DFT results

| formula | space group | case | functional | result | lab value |
|---|---|---|---|---|---|
| rhombohedral disilicon dinitride oxide | R3 | - | r2SCAN meta-GGA | cell volume per atom 16.5 A^3/atom | Si2ON2 (Cmc21): volume 11.76 Å³/atom (diffraction) |
| triclinic SbSBrCl₆ | P-1 | - | r2SCAN+D4 | ρ 2.76 g cm⁻³; energy relative to competing phases 64 meV atom⁻¹ | - |
| filled skutterudite BaOs₄P₁₂ | - | - | DFT (PBE) | E_form -0.54 eV atom⁻¹ | - |
| orthorhombic Cs₆Te₂S | Immm | - | DFT (PBE) | cell volume per atom 55.7 A^3/atom | - |
| cubic In₂HfCl₆ | Fm-3m | - | r2SCAN+rVV10 | cell volume per atom 26.9 A^3/atom | - |
| monoclinic magnesium iodate | P2₁ | - | HSE06 hybrid DFT | calculated bandgap energy 4.99 eV | - |
| monoclinic LiAuI₃Br | Pc | - | r2SCAN+rVV10 | ρ 5.83 g cm⁻³; energy relative to competing phases 48 meV atom⁻¹; E_coh per atom 2.44 eV atom⁻¹ | - |
| tetragonal CsTl₂SbTe₄ | I-42m | - | r2SCAN+rVV10 | cell volume per atom 38.3 A^3/atom | - |
| Pd2ZnAs | Cmcm | - | r2SCAN meta-GGA | E_form -0.38 eV atom⁻¹ | - |
| cubic CeMgF₆ | Fm-3m | compare: mixture | RPBE | V0 (RPBE) 19.09 A^3/atom; formation energy computed using the RPBE functional -3.584 eV atom⁻¹ | - |
| monoclinic TlMoCl₃ | P2₁/m | - | r2SCAN+U+rVV10 | largest atomic magnetic moment 2.71 μ_B; volume magnetization μ0M 0.00 T; E(lowest non-FM order) − E(FM) -199 meV per magnetic atom | - |
| orthorhombic SrCaMnSb₂ | Pna2₁ | - | r2SCAN meta-GGA | cell volume per atom 30.6 A^3/atom | - |